First-principles data

According to r2SCAN+rVV10, LiClO2 (P4_2/ncm) has a mass per unit volume of 2.26 g/cc, an E_hull (compound itself excluded from the hull) of 251 meV per atom and an E_coh of 3.00 eV/atom.
At the DFT-r2SCAN level, NaBiTi2O6 (Pmc21) shows a static εr of 132. In the lab, Na0.5Bi0.5TiO3 (rhombohedral perovskite, R3c) shows a static permittivity of 150 (ceramic, 10 K, IR and THz spectroscopy).